r2SCAN+D3(BJ)-ATM predicts that 2H-TaS2 (P63/mmc) (+1% biaxial strain in the (0001) plane) has a DOS within ~0.2 eV of EF of 0.791 states/eV per atom, a strain energy Es of 3.556 meV atom⁻¹ and a ⟨σ∥⟩ (tension positive) of 2.708 GPa. PET-MAD-S 1.6 (machine-learned potential) predicts that V2W2Mo3 (C2/m) has a formation energy per atom of -0.12 eV atom⁻¹. PBEsol predicts that ZrMn6GaPb5 (#187) (remark: not the ground state) has a formation energy per atom of 0.22 eV atom⁻¹. vdW-DF-C09 predicts that Ba2Rh2Zn (#166) has a DOS within ~0.2 eV of EF of 0.937 states/eV per atom. PBEsol predicts that LiZr4TiGe4 (#83) (remark: without LO-TO splitting) has a maximum zone-center phonon frequency (no LO-TO splitting) of 377 cm-1. HSE06+D3 predicts that CSe2 (#136) (remark: doubtful: it relaxed to a cell whose proportions differ from the given one's by over 8%) has a calculated smallest direct gap of 3.262 eV and a hole effective mass (harmonic mean over directions) of 0.937 m_0. r2SCAN+D3(BJ) predicts that C5H4N2O2 (P21/m) (at 1 GPa) has a V/N of 9.0 Å^3/atom. As measured, C5H4N2O2 (P21/m) at ambient pressure has a volume of 10.17 Å³/atom (293 K, diffraction). HSE06 predicts that InGa3PSb3 (Amm2) (+1.5% biaxial strain in the (100) plane) has a calculated bandgap of 0.40 eV. MACE-MPA-0 (machine-learned potential) predicts that In2Al2NAs3 (#25) (+2% strain along [001], no Poisson relaxation) has a strain energy Es of 2.496 meV atom⁻¹ and a σ (uniaxial, tension positive) of 1.762 GPa. r²SCAN gives HfZrSbAs (P63mc) a volumetric mass density of 8.787 g/cm³ and a mean nearest-neighbour distance of 2.735 Å. PBEsol predicts that LaTaN2O (Fmmm) (started as C2/m) has a median optical transition energy of 3.700 eV and an energy difference ΔE with respect to the Fmmm phase of 0.000 meV atom⁻¹. r²SCAN gives AlO (#44) (-3% isotropic strain within the (010) plane) a V/N of 14.0 Å^3/atom. HSE06+D3 gives MoS2 (#187) (+3% isotropic strain within the (0001) plane) a calculated smallest direct gap of 1.849 eV, a strain energy Es of 27.77 meV atom⁻¹ and a ⟨σ∥⟩ (tension positive) of 7.980 GPa. PET-OMAD-S+D3(BJ) (machine-learned potential) gives AuS2Cl (C2221) (-1% uniaxial strain along [100]) a strain energy Es of 0.789 meV atom⁻¹ and a σ (uniaxial, tension positive) of -1.128 GPa. PBEsol predicts that PdRuF6 (#148) has a V/N of 12.7 Å^3/atom. LDA predicts that Pb3CdSe4 (#38) (under 4 GPa pressure) has a V/N of 23.8 Å^3/atom. PBEsol predicts that BaIn6Pb2 (#123) has a formation energy per atom of -0.13 eV atom⁻¹. PBEsol predicts that rocksalt KCl (#225) (remark: without LO-TO splitting) has a maximum zone-center phonon frequency (no LO-TO splitting) of 139 cm-1. Measurements on it find a highest zone-centre phonon of 145.4 cm⁻¹. r²SCAN gives PdAuIn (#107) (-2.25% axial strain in the [001] direction) a mean strain normal to the load axis of 1.157 %. HSE06 gives CaAuZn2Ga (#107) a DOS within ~0.2 eV of EF of 0.413 states/eV per atom. r²SCAN predicts that SrPtSn3 (#107) has a V/N of 26.3 Å^3/atom. r2SCAN+D3(BJ) gives C10H12N2O8S2 (#2) (+2% isotropic strain within the (001) plane) a V/N of 10.3 Å^3/atom. Experiment gives unstrained C10H12N2O8S2 (P-1) a volume of 10.53 Å³/atom (diffraction). r2SCAN+rVV10 gives MgHfPtZn (P42/mmc) (+3.6% biaxial strain in the (001) plane) (remark: doubtful) a strain energy Es of 13.04 meV atom⁻¹. evGW0@r2SCAN predicts that a sheet of Sn2SeTe has a calculated bandgap of 1.05 eV. rVV10 gives UCo6Ge6 (#191) a V/N of 14.0 Å^3/atom. CHGNet 0.3.0 (machine-learned potential) predicts that Sc2Ti2O7 (#227) has a V/N of 10.9 Å^3/atom. PET-OMAD-S (machine-learned potential) gives ordered Sn0.5Si0.375Ge0.125 (#156) (+1.5% isotropic strain within the (0001) plane) a V/N of 27.8 Å^3/atom. PBEsol predicts that Zr6FeZn5 (#71) has a V/N of 17.4 Å^3/atom. rev-vdW-DF2 predicts that Ti2SnSe6 (#162) has a bulk modulus B0 of 36 GPa. HSE03 gives LiFeI4 (P2/m) (spins ferromagnetic) a maximum atom-resolved spin moment of 3.889 Bohr magnetons. r²SCAN gives ZnNiPd6 (#123) a DOS within ~0.2 eV of EF of 1.106 states/eV per atom, a spin polarisation in the vicinity of the Fermi level of -39.41 % and a maximum atom-resolved spin moment of 1.013 Bohr magnetons. PET-OMat-S+D3(BJ) (machine-learned potential) gives ordered Zn0.5Cd0.5Se (#160) a second-order elastic constant C44 of 16.76 GPa, a Hill-averaged Poisson ratio of 0.342, an aggregate compressional wave velocity VP of 3.843 km s⁻¹, an isotropic aggregate VS of 1.882 km s⁻¹ and a ΘD (elastic) of 213.5 K.